When a (110)-oriented slab of CdLu (ca. 13 Å thick, outermost cadmium exchanged for indium) is calculated with PBEsol, the computed band gap is 0.00 eV.
We ran r²SCAN on orthorhombic Zn2Cd2S3Se in Amm2 and found that its lattice parameter a is 3.991 angstrom, its b-axis length is 8.035 angstrom and its c-axis lattice parameter is 11.54 angstrom.
We ran HSE06 on S substituting for O (site 2 of 8) in W3AlO8 in P-1 (1 in 32) (remark: doubtful: the cell isn't fully relaxed) and found that its average DOS within approximately ±0.4 eV of the Fermi level is 0.174 states/eV per atom.
We ran HSE06 on cubic AlFeCo2 in Fm-3m and found that its average DOS within approximately ±0.4 eV of the Fermi level is 0.334 states/eV per atom, its spin polarization near EF is -23.05 % and its max. atomic spin moment ms is 3.154 μB. In experiments on CoFe0.5Al0.5 (Pm-3m), the ordered moment is 2.68 μB (film, 10 nm, for Fe, 300 K, XMCD sum rules).